Calculated properties

GeGa2Te4 (space group I-4m2) was studied in DFT (PBEsol), where its electronic DOS in a window of about ±0.2 eV centered on the Fermi energy equals 0.578 states/eV per atom.

Ni2In-type Mn2Sn (space group P63/mmc) (+0.5% uniaxial strain along [1-100]) was studied in DFT (PBE), where its volume per atom equals 16 Å^3/atom. Experimentally, unstrained Mn2Sn (P63/mmc) has a volume of 15.48 Å³/atom (diffraction).

ZrHf3O8 (space group Cm) was studied in DFT (PBEsol) (remark: doubtful: it includes the strain energy of another functional's geometry), where its ΔH_f equals -3.5 eV per atom.

Within DFT (PBE), stannite Cu2HgGeS4 (space group I-42m) (cell parameters taken from Cu2HgSnS4) is found to have a calculated band gap E_g of 0.0 eV. In the lab, unstrained Cu2HgGeS4 (high-temperature orthorhombic, Pmn21) shows a band gap of 1.6 eV.

Ni4GeSi3 (space group R3) (+3.6% shear strain between [11-20] and [0001]) was studied in DFT (PBE), where its electronic DOS in a window of about ±0.2 eV centered on the Fermi energy equals 0.352 states/eV per atom.

Within HSE06@PBE, InGaSSe (space group P3m1) (ε_biax = +4.5% in the (0001) plane) (remark: doubtful: a single step from semilocal orbitals may not be sound here) is found to have a calculated direct band gap of 0.330 eV.

A two-dimensional (2D) nanosheet of WMoTe4 (+1.5% in-plane uniaxial strain perpendicular to the shortest lattice vector) was studied in DFT (PBE), where its calculated band gap E_g equals 1.1 eV.

Within GFN1-xTB (tight binding), PtS (space group P42/mmc) (+5.4% shear strain between [110] and [001]) (remark: doubtful: it relaxed to a cell whose proportions differ from the given one's by over 8%) is found to have an elastic strain energy of 2.911 meV atom⁻¹ and a shearing stress (τ) of 0.933 GPa.

Within DFT (PBE), Hf5Si3 (space group P63/mcm) (cell parameters taken from Nb5Si3) is found to have a mean nearest-neighbour distance of 2.615 Å and an average first-shell bond length around the Hf site of 2.952 Å.

YAl4BN6 (space group P3m1) was studied in AM05 (remark: doubtful), where its m_e* equals 1.56 m_e.

Ga4Se3S (space group P3m1) was studied in r²SCAN+D3(BJ), where its calculated direct band gap equals 1.456 eV.

Within PET-OMAD-S+D3(BJ) (machine-learned potential), 3R-WS2 (space group R3m) (shear strain of +2.4% between the [1-100] and [0001] directions) (remark: without LO-TO splitting) is found to have a highest optical phonon frequency at Γ of 434 cm-1. Experimentally, unstrained WS2 (P63/mmc) has a highest zone-centre phonon of 438.3 cm⁻¹ (powder, 300 K, infrared reflectance).